r2SCAN gives trigonal ordered Mg$_{0.25}$Cd$_{0.5}$Zn$_{0.25}$S (P3m1) a volume of 23.2 Å3/atom.
PET-OMat-S (machine-learned potential) gives Nb4TaVC2N4 (Cm) (+2% uniaxial strain along [100]) a volume of 11.0 Å3/atom.
PBE predicts that monoclinic Ir$_2$CoNi$_5$Si$_8$ (Pm) (+1.5% (001) biaxial strain) has a volume of 13.0 Å3/atom.
SevenNet-l3i5 (machine-learned potential) predicts that orthorhombic CsCu$_2$Cl$_3$ (Cmcm) has a volume of 27.3 Å3/atom. Experiment gives it a volume of 26.32 Å³/atom (diffraction).